Simulation summary

| crystal | symmetry | functional | result | lab value |
|---|---|---|---|---|
| monoclinic HfSnS$_2$Se$_2$ | Pm | SevenNet-0+D3(BJ) (machine-learned potential) | polycrystalline shear modulus in the Voigt-Reuss-Hill approximation 18.45 GPa; E$_{Hill}$ 47.54 GPa; Poisson's ratio from the Hill-averaged bulk and shear moduli 0.288 | - |
| monoclinic ordered AlP$_{0.75}$As$_{0.25}$ | Pm | GFN1-xTB (tight binding) | polycrystalline shear modulus in the Voigt-Reuss-Hill approximation 35.34 GPa; E$_{Hill}$ 90.61 GPa; Poisson's ratio from the Hill-averaged bulk and shear moduli 0.282; empirical-model Hv 5.337 GPa | - |
| galena (lead sulfide) | - | DFT-r2SCAN | polycrystalline shear modulus in the Voigt-Reuss-Hill approximation 32.88 GPa; E$_{Hill}$ 83.39 GPa; elastic stiffness coefficient c$_{11}$ 142.9 GPa; elastic stiffness coefficient c$_{12}$ 18.40 GPa; elastic stiffness coefficient c$_{44}$ 20.82 GPa; Poisson's ratio from the Hill-averaged bulk and shear moduli 0.268 | shear modulus 31.9 GPa (galena, 298 K, isotropic average), Young's modulus 83.3 GPa (galena), C11 127 GPa (rock salt, 300 K), C12 29.8 GPa (cubic), C44 23 GPa (300 K), Poisson's ratio 0.27 (polycrystal, PECS sintered) |
| rhombohedral HgSnCO | R3m | DFT-PBE | polycrystalline shear modulus in the Voigt-Reuss-Hill approximation 45.53 GPa; E$_{Hill}$ 118.3 GPa; elastic stiffness coefficient c$_{11}$ 164.2 GPa; elastic stiffness coefficient c$_{12}$ 58.91 GPa; elastic stiffness coefficient c$_{13}$ 57.76 GPa; elastic stiffness coefficient c$_{33}$ 208.7 GPa | - |
| trigonal NiAg$_3$Al$_6$ | P$\bar{3}$m1 | MACE-MPA-0 (machine-learned potential) | polycrystalline shear modulus in the Voigt-Reuss-Hill approximation 24.94 GPa; E$_{Hill}$ 68.23 GPa; elastic stiffness coefficient c$_{11}$ 133.8 GPa; elastic stiffness coefficient c$_{12}$ 70.63 GPa; elastic stiffness coefficient c$_{13}$ 56.37 GPa; elastic stiffness coefficient c$_{33}$ 142.1 GPa | - |
| diamond cubic silicon | - | WC | polycrystalline shear modulus in the Voigt-Reuss-Hill approximation 61.09 GPa; E$_{Hill}$ 150.6 GPa; elastic stiffness coefficient c$_{11}$ 156.1 GPa; elastic stiffness coefficient c$_{12}$ 62.96 GPa; elastic stiffness coefficient c$_{44}$ 73.25 GPa; Poisson's ratio from the Hill-averaged bulk and shear moduli 0.233 | shear modulus 68.1 GPa (isotropic-solid value), Young's modulus 169 GPa (diamond, 298 K, in the (111) plane), C11 165.7 GPa (diamond cubic, single crystal, 300 K, picosecond acoustics phonon imaging), C12 63.9 GPa (diamond, single crystal, pure), C44 79.6 GPa (diamond, single crystal, pure), Poisson's ratio 0.28 (298 K) |
| triclinic ZrSn$_3$Se$_3$S$_5$ | P1 | PET-MAD-S 1.6+D3(BJ) (machine-learned potential) | polycrystalline shear modulus in the Voigt-Reuss-Hill approximation 20.11 GPa; E$_{Hill}$ 50.85 GPa; max. Γ phonon freq. (computed cell) 336.8 1/cm; ΔE$_{mix}$ vs. P$\bar{3}$m1 ZrSn$_3$Se$_8$ and P$\bar{3}$m1 ZrSn$_3$S$_8$ 5.724 meV/atom; Poisson's ratio from the Hill-averaged bulk and shear moduli 0.264 | - |
| Ta3W3Al2 | R32 | PET-OMAD-S (machine-learned potential) | polycrystalline shear modulus in the Voigt-Reuss-Hill approximation 92.13 GPa; E$_{Hill}$ 240.4 GPa; elastic stiffness coefficient c$_{11}$ 322.6 GPa; elastic stiffness coefficient c$_{12}$ 140.0 GPa; elastic stiffness coefficient c$_{13}$ 154.5 GPa; elastic stiffness coefficient c$_{33}$ 305.1 GPa | - |
| monoclinic SnGe$_2$SiO$_8$ | P2 | SevenNet-l3i5 (machine-learned potential) | polycrystalline shear modulus in the Voigt-Reuss-Hill approximation 112.1 GPa; E$_{Hill}$ 286.9 GPa; Poisson's ratio from the Hill-averaged bulk and shear moduli 0.279; polycrystalline longitudinal elastic wave velocity v$_l$ 7.840 km/s; transverse elastic wave velocity in the polycrystal 4.340 km/s; Debye temperature Θ$_D$ from the average sound velocity 673.5 K | - |
| monoclinic NaLiGe$_2$Si$_2$N$_6$ | Cm | PET-OMAD-S (machine-learned potential) | polycrystalline shear modulus in the Voigt-Reuss-Hill approximation 91.88 GPa; E$_{Hill}$ 228.8 GPa; max. Γ phonon freq. (computed cell) 1002 1/cm; ΔE$_{mix}$ vs. Cm NaGeSiN$_3$ and Cm LiGeSiN$_3$ 30.86 meV/atom; Poisson's ratio from the Hill-averaged bulk and shear moduli 0.245; polycrystalline longitudinal elastic wave velocity v$_l$ 8.305 km/s | - |
| tetragonal ordered Si$_{0.5}$Sn$_{0.25}$Ge$_{0.25}$ | P$\bar{4}$m2 | PET-OMAD-S (machine-learned potential) | polycrystalline shear modulus in the Voigt-Reuss-Hill approximation 36.39 GPa; E$_{Hill}$ 92.16 GPa; ΔE$_{mix}$ vs. F$\bar{4}$3m SiSn and F$\bar{4}$3m SiGe 28.24 meV/atom; Poisson's ratio from the Hill-averaged bulk and shear moduli 0.266; polycrystalline longitudinal elastic wave velocity v$_l$ 5.162 km/s; transverse elastic wave velocity in the polycrystal 2.913 km/s | - |
| orthorhombic InGaAl2P3As | Pmm2, orthorhombic | PET-OMat-S (machine-learned potential) | polycrystalline shear modulus in the Voigt-Reuss-Hill approximation 39.89 GPa; E$_{Hill}$ 100.7 GPa; ΔE$_{mix}$ vs. Pmm2 Ga$_2$Al$_2$P$_3$As and Pmm2 In$_2$Al$_2$P$_3$As -0.469 meV/atom | - |
| monoclinic La$_2$AlGaO$_6$ | C2/m | r2SCAN+D3(BJ) | polycrystalline shear modulus in the Voigt-Reuss-Hill approximation 60.08 GPa; E$_{Hill}$ 163.7 GPa; max. Γ phonon freq. (computed cell) 757.1 1/cm; ΔE$_{mix}$ vs. Imma LaGaO$_3$ and Imma LaAlO$_3$ 3.722 meV/atom; Poisson's ratio from the Hill-averaged bulk and shear moduli 0.362; polycrystalline longitudinal elastic wave velocity v$_l$ 6.328 km/s | - |
| triclinic InGa$_2$Al$_3$As$_4$P$_2$ | P1 | GFN1-xTB (tight binding) | polycrystalline shear modulus in the Voigt-Reuss-Hill approximation 24.10 GPa; E$_{Hill}$ 62.99 GPa; max. Γ phonon freq. (computed cell) 414.9 1/cm; Poisson's ratio from the Hill-averaged bulk and shear moduli 0.307; empirical-model Hv 3.639 GPa; polycrystalline longitudinal elastic wave velocity v$_l$ 4.513 km/s | - |
| monoclinic Sn$_2$GeW$_3$O$_{15}$ | Cm | SevenNet-l3i5 (machine-learned potential) | polycrystalline shear modulus in the Voigt-Reuss-Hill approximation 49.11 GPa; E$_{Hill}$ 132.2 GPa; max. Γ phonon freq. (computed cell) 926.7 1/cm; Poisson's ratio from the Hill-averaged bulk and shear moduli 0.346; polycrystalline longitudinal elastic wave velocity v$_l$ 5.520 km/s; transverse elastic wave velocity in the polycrystal 2.677 km/s | - |
| orthorhombic PdNiGeSi | Pmn2$_1$ | MACE-MPA-0 (machine-learned potential) | polycrystalline shear modulus in the Voigt-Reuss-Hill approximation 55.33 GPa; E$_{Hill}$ 146.4 GPa | - |
| monoclinic ZrBe | C2/m | PET-OMAD-S (machine-learned potential) | polycrystalline shear modulus in the Voigt-Reuss-Hill approximation 47.99 GPa; E$_{Hill}$ 123.5 GPa; max. Γ phonon freq. (computed cell) 583.4 1/cm; Poisson's ratio from the Hill-averaged bulk and shear moduli 0.287; polycrystalline longitudinal elastic wave velocity v$_l$ 5.518 km/s; transverse elastic wave velocity in the polycrystal 3.016 km/s | - |
| Pb6SSe5 | C2/m | PET-OMat-S (machine-learned potential) | polycrystalline shear modulus in the Voigt-Reuss-Hill approximation 23.06 GPa; E$_{Hill}$ 59.05 GPa; Poisson's ratio from the Hill-averaged bulk and shear moduli 0.281 | - |
| orthorhombic Sn$_3$SiGe$_2$C$_2$ | Cmm2 | PET-OMat-S (machine-learned potential) | polycrystalline shear modulus in the Voigt-Reuss-Hill approximation 16.61 GPa; E$_{Hill}$ 46.26 GPa; max. Γ phonon freq. (computed cell) 664.6 1/cm; Poisson's ratio from the Hill-averaged bulk and shear moduli 0.392; empirical-model Hv 2.509 GPa; polycrystalline longitudinal elastic wave velocity v$_l$ 4.088 km/s | - |
| tetragonal Sr$_2$SnBiP$_2$ | P4mm | PET-OMat-S (machine-learned potential) | polycrystalline shear modulus in the Voigt-Reuss-Hill approximation 19.94 GPa; E$_{Hill}$ 51.38 GPa; elastic stiffness coefficient c$_{11}$ 67.96 GPa; elastic stiffness coefficient c$_{12}$ 39.48 GPa; elastic stiffness coefficient c$_{13}$ 14.32 GPa; elastic stiffness coefficient c$_{33}$ 92.28 GPa | - |
| Co3NiAl4 | Im-3m | PET-OMat-S (machine-learned potential) | polycrystalline shear modulus in the Voigt-Reuss-Hill approximation 79.04 GPa; E$_{Hill}$ 205.2 GPa; ΔE$_{mix}$ vs. Pm$\bar{3}$m CoAl and Pm$\bar{3}$m NiAl 11.24 meV/atom; Poisson's ratio from the Hill-averaged bulk and shear moduli 0.298; polycrystalline longitudinal elastic wave velocity v$_l$ 6.723 km/s; transverse elastic wave velocity in the polycrystal 3.605 km/s | - |
| monoclinic ScGaO$_3$ | C2/m | MACE-MPA-0+D3(BJ) (machine-learned potential) | polycrystalline shear modulus in the Voigt-Reuss-Hill approximation 68.23 GPa; E$_{Hill}$ 178.4 GPa; Poisson's ratio from the Hill-averaged bulk and shear moduli 0.307; polycrystalline longitudinal elastic wave velocity v$_l$ 7.349 km/s; transverse elastic wave velocity in the polycrystal 3.877 km/s; Debye temperature Θ$_D$ from the average sound velocity 565.2 K | - |
| cubic ordered Sn$_{0.75}$Si$_{0.25}$C | P$\bar{4}$3m | MACE-MPA-0+D3(BJ) (machine-learned potential) | polycrystalline shear modulus in the Voigt-Reuss-Hill approximation 65.90 GPa; E$_{Hill}$ 175.3 GPa; max. Γ phonon freq. (computed cell) 641.7 1/cm; ΔE$_{mix}$ vs. F$\bar{4}$3m SiC and F$\bar{4}$3m SnC 21.14 meV/atom; Poisson's ratio from the Hill-averaged bulk and shear moduli 0.330; empirical-model Hv 9.951 GPa | - |
| rhombohedral InGaO$_3$ | R$\bar{3}$ | DFT-PBEsol | polycrystalline shear modulus in the Voigt-Reuss-Hill approximation 74.51 GPa; E$_{Hill}$ 197.6 GPa; elastic stiffness coefficient c$_{11}$ 322.7 GPa; elastic stiffness coefficient c$_{12}$ 159.8 GPa; elastic stiffness coefficient c$_{13}$ 120.0 GPa; elastic stiffness coefficient c$_{33}$ 271.5 GPa | - |